Calculated properties

Within HSE, LiCaZnF6 (#149) (remark: doubtful: a missing or small moment may come from starting with too little spin, or none) is found to have a theoretical band-gap energy of 0.0 eV.
Within SG4, Zn3CdSb4P4 (P1) is found to have a ΔHf of 0.0 eV per atom.
ordered Sn0.25Ge0.75S (#6) (-1.2% biaxial strain parallel to (001)) was studied in HSE, where its theoretical lowest direct band-gap energy E_dir equals 1.535 eV. In experiments on Sn0.25Ge0.75S (Pnma), the smallest direct gap is 1.43 eV (nanostructure, diffuse reflectance).
CaO3 (#41) was studied in ωB97X, where its theoretical band-gap energy equals 10.1 eV.
TlGaAl3As5 (#44) was studied in GGA-PBEsol (remark: without LO-TO splitting), where its ω_max(Γ) equals 370 1/cm.
MgAlIn2 (#119) ((001) biaxial strain, ε∥ = +3%, ε⊥ = 0) was studied in HSE, where its theoretical band-gap energy equals 0.0 eV.
Within HSE, Fe3As2 (#164) (keeping the Ru3As2 lattice) (remark: doubtful) is found to have a lowest zone-center optical phonon frequency (negative if imaginary) of -332.0 1/cm.
Within HSE, KCaI2Br (#63) is found to have a theoretical band-gap energy of 4.9 eV.
Within r²SCAN, ordered In1.5Al0.5NAs (#160) is found to have a mass per unit volume of 5.645 g/cm³, a nearest-neighbor distance averaged over all atoms of 2.265 angstrom, a lattice parameter along the a axis of 3.824 angstrom, a unit-cell parameter c of 38.28 angstrom and a mean distance between the nitrogen site and the 4 closest atoms of 2.254 angstrom.
Ba2AgMg (#38) was studied in HSE, where its lowest zone-center optical phonon frequency (negative if imaginary) equals 53.46 1/cm.
Within GGA-PBEsol, La3FeSb (#99) is found to have a volume of 27 Å³/atom.
Within PET-OMAD-S (machine-learned potential), Cd4ZnHgSe6 (#8) is found to have a bulk modulus of 52 GPa.
Sr2CuAl (#160) was studied in MACE-MPA-0 (machine-learned potential), where its G_Hill equals 9.58 GPa, its Hill-averaged Young's modulus equals 24.67 GPa, its C11 equals 36.80 GPa, its C12 equals 14.50 GPa, its C13 equals 10.99 GPa and its C33 equals 29.41 GPa.
Within GGA-PBEsol, In5AlAs2Sb4 (#156) (+2% biaxial strain parallel to (0001)) is found to have a lowest zone-center optical phonon frequency (negative if imaginary) of 23.67 1/cm.
NiCu3Mg2 (#164) was studied in GGA-PBEsol, where its bulk modulus equals 97 GPa.
Within GGA-PBEsol, Mn2RhGe (P4/mmm) is found to have a bulk modulus of 202 GPa.